DFT results

r²SCAN run on RuNi2CoSi4 (Pm), pressure: 6 GPa finished: unit-cell edge length a = 5.361 Å, b-axis lattice constant = 2.957 Å, c-axis length = 5.996 Å, ρ_calc = 6.807 g cm⁻³, mean distance to the closest neighbouring atom = 2.287 Å, mean Ni-site bond distance (CN = 10) = 2.509 Å
PBE+U run on Bi4In3Eu3 (I-43d) finished: unit-cell edge length a = 11.09 Å
r²SCAN run on tetragonal CsO2, biaxial ε∥ = +2%, (001) plane finished: unit-cell edge length a = 4.457 Å, c-axis length = 7.220 Å, ρ_calc = 3.819 g cm⁻³, mean distance to the closest neighbouring atom = 1.867 Å, (001) out-of-plane strain = -0.284 % [expt.: unstrained CsO2 (C11a, I4/mmm): density 3.77 g/cm³; unstrained CsO2 (CaC2 type, I4/mmm): a = 6.29 Å (larger face-centred tetragonal cell)]
GGA-PBEsol run on Ni2PdCoGe4 (Pm), +0.75% [100] uniaxial strain finished: unit-cell edge length a = 5.511 Å, b-axis lattice constant = 3.344 Å, c-axis length = 5.928 Å, ρ_calc = 8.712 g cm⁻³, mean distance to the closest neighbouring atom = 2.349 Å, shortest Pd–X distance (X in the first shell) = 2.410 Å
PBE+U run on Ni13Gd2Dy2B4 (Cmmm) finished: unit-cell edge length a = 11.96 Å, b-axis lattice constant = 12.19 Å, c-axis length = 3.890 Å
GGA-PBE run on FeCo7 (Cmm2) finished: unit-cell edge length a = 4.982 Å, b-axis lattice constant = 8.137 Å, c-axis length = 4.318 Å, ρ_calc = 8.886 g cm⁻³, mean distance to the closest neighbouring atom = 2.472 Å
PBE+D3(BJ) run on CdCl2-type NiCl2 (R-3m), -2% biaxial strain in the (0001) plane finished: unit-cell edge length a = 3.380 Å, c-axis length = 17.31 Å, ρ_calc = 3.771 g cm⁻³, mean distance to the closest neighbouring atom = 2.367 Å, shortest Cl–X distance (X in the first shell) = 2.367 Å, maximum distance from Cl to its first-shell neighbors = 2.367 Å [expt.: unstrained NiCl2 (R-3m): a = 3.478, c = 17.41 Å, density 3.51 g/cm³ (298 K)]
GGA-PBEsol run on GeZrO3 (Amm2), pressure: 1.5 GPa finished: unit-cell edge length a = 3.951 Å, b-axis lattice constant = 5.767 Å, c-axis length = 6.017 Å, ρ_calc = 5.131 g cm⁻³, mean distance to the closest neighbouring atom = 1.943 Å, mean Ge-site bond distance (CN = 5) = 2.327 Å
r²SCAN run on Pb3Sn5 (C222) finished: unit-cell edge length a = 3.236 Å, b-axis lattice constant = 8.420 Å, c-axis length = 17.22 Å, ρ_calc = 8.604 g cm⁻³, mean distance to the closest neighbouring atom = 3.086 Å
DFT-LDA run on Ti3ZrSi4 (Pm), pressure: 2 GPa finished: unit-cell edge length a = 5.001 Å, b-axis lattice constant = 3.619 Å, c-axis length = 6.516 Å, ρ_calc = 4.888 g cm⁻³, mean distance to the closest neighbouring atom = 2.471 Å
GGA-PBEsol run on Nb5TaAsP5 (Cm) finished: unit-cell edge length a = 11.83 Å, b-axis lattice constant = 3.328 Å, c-axis length = 10.04 Å, ρ_calc = 7.668 g cm⁻³, mean distance to the closest neighbouring atom = 2.524 Å, angle β between the conventional lattice vectors a and c = 106.4 degrees
GGA-PBEsol run on Cu2CdSnO4 (C2/m), +1% biaxial strain in the (001) plane finished: unit-cell edge length a = 11.92 Å, b-axis lattice constant = 3.275 Å, c-axis length = 5.844 Å, ρ_calc = 6.278 g cm⁻³, mean distance to the closest neighbouring atom = 1.928 Å, (001) out-of-plane strain = -1.111 %
GGA-PBE run on Ti2SiGe (Pmmm), +1.5% biaxial strain in the (001) plane finished: unit-cell edge length a = 3.716 Å, b-axis lattice constant = 3.845 Å, c-axis length = 4.355 Å, ρ_calc = 5.242 g cm⁻³, mean distance to the closest neighbouring atom = 2.674 Å, shortest Si–X distance (X in the first shell) = 2.674 Å
GGA-PBE run on In2Ga3AlN6 (P3m1), +0.8% biaxial strain in the (11-20) plane finished: unit-cell edge length a = 3.334 Å, c-axis length = 16.44 Å, ρ_calc = 5.806 g cm⁻³, mean distance to the closest neighbouring atom = 1.988 Å, shortest N–X distance (X in the first shell) = 1.906 Å, maximum distance from N to its first-shell neighbors = 2.212 Å
GGA-PBEsol run on TiZrHfPb3O9 (P3m1) finished: unit-cell edge length a = 5.741 Å, c-axis length = 7.132 Å, ρ_calc = 8.836 g cm⁻³, mean distance to the closest neighbouring atom = 2.076 Å
rVV10 run on MoWTe4 (P-6m2) finished: unit-cell edge length a = 3.598 Å, c-axis length = 14.24 Å, ρ_calc = 8.220 g cm⁻³, mean distance to the closest neighbouring atom = 2.767 Å, shortest W–X distance (X in the first shell) = 2.769 Å, maximum distance from W to its first-shell neighbors = 2.769 Å
GGA-PBE run on SnO, isolated sheet finished: unit-cell edge length a = 3.849 Å, mean distance to the closest neighbouring atom = 2.257 Å, thickness t measured between outermost atomic centres = 2.359 Å, shortest O–X distance (X in the first shell) = 2.257 Å, maximum distance from O to its first-shell neighbors = 2.257 Å
GGA-PBE run on Sn4Se5S3 (Cm), -0.5% [100] uniaxial strain finished: unit-cell edge length a = 13.21 Å, b-axis lattice constant = 7.615 Å, c-axis length = 7.791 Å, ρ_calc = 5.007 g cm⁻³, mean distance to the closest neighbouring atom = 2.666 Å, shortest Sn–X distance (X in the first shell) = 2.613 Å
GGA-PBEsol run on hexagonal diamond Si (P63/mmc), -1.2% uniaxial strain along [1-100] finished: unit-cell edge length a = 3.795 Å, c-axis length = 6.336 Å, ρ_calc = 2.343 g cm⁻³, mean distance to the closest neighbouring atom = 2.336 Å, shortest Si–X distance (X in the first shell) = 2.336 Å, maximum distance from Si to its first-shell neighbors = 2.364 Å [expt.: unstrained Si (phase not stated): density 2.33 g/cm³ (p+ diffused layer); unstrained Si (δ, hP4, P63/mmc): a = 3.8, c = 6.28 Å (metastable, decompressed from β-Si)]
GGA-PBE run on RuNi2AgAl4 (R-3m), +2.4% biaxial strain in the (0001) plane finished: unit-cell edge length a = 4.326 Å, c-axis length = 20.70 Å, ρ_calc = 6.450 g cm⁻³, mean distance to the closest neighbouring atom = 2.511 Å, shortest Al–X distance (X in the first shell) = 2.466 Å, maximum distance from Al to its first-shell neighbors = 3.115 Å
GGA-PBEsol run on Ga2Co3Mn3N2 (Pmmm), biaxial ε∥ = -3%, (100) plane finished: unit-cell edge length a = 3.769 Å, b-axis lattice constant = 3.601 Å, c-axis length = 7.182 Å, ρ_calc = 8.672 g cm⁻³, mean distance to the closest neighbouring atom = 1.961 Å, shortest Co–X distance (X in the first shell) = 1.782 Å
r²SCAN run on Pt5Ba (P6/mmm), biaxial ε∥ = -1%, (0001) plane finished: unit-cell edge length a = 5.527 Å, c-axis length = 4.349 Å, ρ_calc = 16.06 g cm⁻³, mean distance to the closest neighbouring atom = 2.779 Å, shortest Pt–X distance (X in the first shell) = 2.697 Å, maximum distance from Pt to its first-shell neighbors = 2.764 Å [expt.: unstrained Pt5Ba (CaCu5 type, P6/mmm): density 16.21 g/cm³ (X-ray density, X-ray powder diffraction); unstrained Pt5Ba (P6/mmm): a = 5.51, c = 4.34 Å (quoted from Pearson's handbooks)]
GGA-PBEsol run on Te2Ta2O9 (Fdd2) finished: unit-cell edge length a = 7.030 Å, b-axis lattice constant = 28.89 Å, c-axis length = 7.080 Å, ρ_calc = 7.030 g cm⁻³, mean distance to the closest neighbouring atom = 1.893 Å
GGA-PBEsol run on LaCu2 (P6/mmm) finished: unit-cell edge length a = 4.279 Å, c-axis length = 3.741 Å, ρ_calc = 7.445 g cm⁻³, mean distance to the closest neighbouring atom = 2.680 Å [expt.: a = 4.345, c = 3.819 Å (diffraction)]
r²SCAN run on BiMnNa (P4/nmm), biaxial ε∥ = -0.75%, (110) plane finished: unit-cell edge length a = 4.535 Å, c-axis length = 7.574 Å, ρ_calc = 6.116 g cm⁻³, mean distance to the closest neighbouring atom = 2.988 Å, (110) out-of-plane strain = 0.631 % [expt.: unstrained BiMnNa (P4/nmm): a = 4.527, c = 7.672 Å (powder, 16 K, neutron diffraction)]
GGA-PBE run on MoTi (Cmmm), biaxial ε∥ = -1%, (001) plane finished: unit-cell edge length a = 3.146 Å, b-axis lattice constant = 4.620 Å, c-axis length = 4.349 Å, ρ_calc = 7.556 g cm⁻³, mean distance to the closest neighbouring atom = 2.684 Å, shortest Ti–X distance (X in the first shell) = 2.684 Å
GGA-PBE run on In3ScO6 (R3) finished: unit-cell edge length a = 5.509 Å, c-axis length = 14.67 Å, ρ_calc = 6.270 g cm⁻³, mean distance to the closest neighbouring atom = 2.122 Å, shortest Sc–X distance (X in the first shell) = 2.085 Å, maximum distance from Sc to its first-shell neighbors = 2.208 Å
r²SCAN run on NbTiHfN3 (P-3m1), +1.5% [0001] uniaxial strain finished: unit-cell edge length a = 3.096 Å, c-axis length = 15.42 Å, ρ_calc = 9.372 g cm⁻³, mean distance to the closest neighbouring atom = 2.182 Å, shortest N–X distance (X in the first shell) = 2.115 Å, maximum distance from N to its first-shell neighbors = 2.239 Å
r²SCAN run on SnTiBa2O6 (P4/mmm), biaxial ε∥ = +2%, (001) plane finished: unit-cell edge length a = 4.156 Å, c-axis length = 8.013 Å, ρ_calc = 6.447 g cm⁻³, mean distance to the closest neighbouring atom = 2.187 Å, shortest Ti–X distance (X in the first shell) = 1.932 Å, maximum distance from Ti to its first-shell neighbors = 2.078 Å
GGA-PBEsol run on SnZnPb3S5 (I4mm), pressure: 2 GPa finished: unit-cell edge length a = 4.057 Å, c-axis length = 28.08 Å, ρ_calc = 6.942 g cm⁻³, mean distance to the closest neighbouring atom = 2.586 Å, mean Zn-site bond distance (CN = 6) = 2.687 Å
rev-vdW-DF2 run on Ge2SbGaTe5 (P3m1), biaxial ε∥ = +1%, (0001) plane finished: unit-cell edge length a = 4.237 Å, c-axis length = 16.52 Å, ρ_calc = 6.303 g cm⁻³, mean distance to the closest neighbouring atom = 2.937 Å, shortest Ga–X distance (X in the first shell) = 2.800 Å, maximum distance from Ga to its first-shell neighbors = 3.098 Å
GGA-PBE run on Sn4CuAu3 (P-3m1), +1% biaxial strain in the (0001) plane finished: unit-cell edge length a = 4.403 Å, c-axis length = 10.93 Å, ρ_calc = 10.22 g cm⁻³, mean distance to the closest neighbouring atom = 2.768 Å, shortest Sn–X distance (X in the first shell) = 2.817 Å, maximum distance from Sn to its first-shell neighbors = 2.922 Å